{"formula": "CoCu", "sg": "P2/m", "case": "(001) slab, 18.2 Å thick film", "xc": "DFT-PBEsol", "magnetization M [μB/atom]": 0.79}
{"formula": "ZrPtSi2", "sg": "Pmn2_1", "case": "(010) slab, 11.5 Å thick film", "xc": "optB86b-vdW", "computed band gap [eV]": 0.00}
{"formula": "paraelectric lithium tantalate", "xc": "WC", "volume per atom [Å3/atom]": 10.6, "experiment": "LiTaO3 (R3c): volume = 10.57 Å³/atom (293 K, diffraction)"}
{"formula": "SnGe2SiO8", "sg": "C2", "xc": "rigid-ion Morse (force field)", "G_VRH [GPa]": 20.61, "Hill Young's modulus EH [GPa]": 32.89, "ω_max(Γ) of the simulation cell [cm-1]": 1061}
{"formula": "CoNiGeSi", "sg": "Pmc2_1", "case": "(010) slab, 17.5 Å thick film", "xc": "RPBE", "remark": "doubtful: it includes the strain energy of another functional's geometry", "surface energy γ [J m-2]": 1.71}
{"formula": "Hf4TaC5", "sg": "I4/m", "xc": "MACE-MPA-0 (machine-learned potential)", "G_VRH [GPa]": 221.2, "Hill Young's modulus EH [GPa]": 535.0, "C11 [GPa]": 612.8, "C12 [GPa]": 157.3, "C13 [GPa]": 149.2, "C33 [GPa]": 621.9}
{"formula": "Cu2Al3", "sg": "C2/m", "case": "(010) slab, 13.1 Å thick film", "xc": "DFT-PBEsol", "workfunction [eV]": 4.14}
{"formula": "monoclinic gallium(III) sulfide", "sg": "Cc", "xc": "PET-OMat-S (machine-learned potential)", "E_form [eV atom⁻¹]": -0.67, "experiment": "formation enthalpy = -516.3 kJ/mol (298 K)"}
{"formula": "HfZr4TiN6", "sg": "Cm", "case": "nitrogen-site selenium (site 4 of 6), Se doping level: 5.56%", "xc": "DFT-r2SCAN", "a [Å]": 12.35, "lattice constant b [Å]": 3.178, "c lattice constant [Å]": 7.773, "average distance from the impurity site to the 6 nearest atoms [Å]": 2.477, "atomic volume change ΔΩ/Ω0 [%]": 3.932}
{"formula": "GaAlPAs", "sg": "R3m", "case": "gallium-site iron, 1/7 substitution", "xc": "DFT (LDA)", "remark": "doubtful: the moment doesn't fit the electron count, so bands are partly filled on this k-mesh", "computed largest eigenvalue gap in the neighborhood of the Fermi level [eV]": 0.274, "computed energy gap between occupied and unoccupied states [eV]": 0.000}
{"formula": "Al2SbP", "sg": "R3m", "case": "(11-20) slab, 6.2 Å thick film", "xc": "DFT-r2SCAN", "remark": "doubtful: it includes the strain energy of another functional's geometry", "surface energy γ [J m-2]": 0.74}
{"formula": "antiperovskite La3InC", "case": "neutral carbon vacancy, 40-atom cell, μi = μi(pure element)", "xc": "DFT-PBEsol", "formation energy [eV]": -0.06}
{"formula": "Ca3NSb", "sg": "Pm-3m", "case": "Sn substituting for Sb, 1 in 7", "xc": "MACE-MPA-0 (machine-learned potential)", "substitution energy E_sub [eV]": 1.39}
{"formula": "chromium", "case": "(001) slab, about 10 Å thick, with nickel in place of the outermost chromium", "xc": "DFT-PBEsol", "remark": "doubtful", "near-Fermi-level density of states (DOS, window half-width ≈ 0.2 eV) [states/eV per atom]": 1.228, "degree of spin polarisation around EF [%]": 17.57, "largest on-site spin moment [Bohr magnetons]": 1.153}
{"formula": "Cr3S4-type FeTi2S4", "case": "(001) slab, 15.8 Å thick film", "xc": "DFT-PBE", "magnetization M [μB/atom]": 0.35}
{"formula": "AlIn3N2As2", "sg": "P3m1", "xc": "DFT-PBE", "volume per atom [Å3/atom]": 20.6}
{"formula": "Mg2AsI", "sg": "R3m", "case": "neutral arsenic vacancy, 28-atom cell, μi = μi(pure element)", "xc": "DFT-PBE", "formation energy [eV]": 2.59}
{"formula": "ZnSnAsP", "sg": "Cc", "xc": "DFT-HSE06", "remark": "doubtful: it includes the strain energy of another functional's geometry", "enthalpy of mixing ΔH_mix from the I-42d end members ZnSnAs2 and ZnSnP2 [meV/atom]": 2.675}
{"formula": "antiperovskite Ca3AuN", "case": "nitrogen-site carbon, C doping level: 25%", "xc": "DFT (LDA)", "near-Fermi-level density of states (DOS, window half-width ≈ 0.4 eV) [states/eV per atom]": 0.554}
{"formula": "CdTiCl6", "sg": "C2", "case": "sheet, 2 layers", "xc": "HSEsol", "computed Eg (direct) [eV]": 3.288}
{"formula": "beta-gallium oxide", "case": "(110) slab, 9.0 Å thick film", "xc": "MACE-MPA-0 (machine-learned potential)", "remark": "doubtful: the cells may differ in a second way, such as a distortion that only some of them made, so their differences needn't come from the stated change", "surface energy γ [J m-2]": 1.31}
{"formula": "Mo4SSe4Te3", "sg": "Pm", "xc": "rVV10", "a [Å]": 5.906, "lattice constant b [Å]": 3.427, "c lattice constant [Å]": 13.63}
{"formula": "vanadium dioxide(R)", "case": "(100) slab, 11.3 Å thick film", "xc": "PET-OMat-S (machine-learned potential)", "surface energy γ [J m-2]": 1.03}
{"formula": "Bi3Sb", "sg": "Cm", "case": "(010) slab, 6.8 Å thick film", "xc": "DFT-PBE", "near-Fermi-level density of states (DOS, window half-width ≈ 0.2 eV) [states/eV per atom]": 0.267}
{"formula": "MnFe6", "sg": "C2/m", "case": "(001) surface, 5.6 Å film", "xc": "SevenNet-l3i5 (machine-learned potential)", "surface energy γ [J m-2]": 2.28}
{"formula": "TiGe", "sg": "P6_3/mmc", "xc": "PBE+SOC", "Fermi-level density of states [states/eV per atom]": 0.246, "⟨vF⟩ [10⁵ m/s]": 3.374}
{"formula": "MnFePdNi", "sg": "P4mm", "xc": "DFT-PBEsol", "magnetization M [μB/atom]": 1.85}
{"formula": "FeB-type TiSi", "sg": "Pnma", "case": "(001) surface, 12.5 Å film", "xc": "WC", "near-Fermi-level density of states (DOS, window half-width ≈ 0.2 eV) [states/eV per atom]": 0.800}
{"formula": "ScAlN2", "sg": "R-3m", "case": "(11-20) slab, 7.6 Å thick film", "xc": "DFT-PBEsol", "surface energy γ [J m-2]": 2.94}
{"formula": "Y3Sb2As", "sg": "Immm", "xc": "DFT-PBEsol", "remark": "doubtful: it includes the strain energy of another functional's geometry", "E_form [eV atom⁻¹]": -1.30}
{"formula": "In3Ga2As3Sb2", "sg": "R3m", "case": "(11-20) slab, 8.8 Å thick film", "xc": "DFT-PBE", "E_vac − E_VBM [eV]": 4.78}
{"formula": "TaRu", "sg": "R-3m", "xc": "DFT-PBE", "near-Fermi-level density of states (DOS, window half-width ≈ 0.4 eV) [states/eV per atom]": 1.096}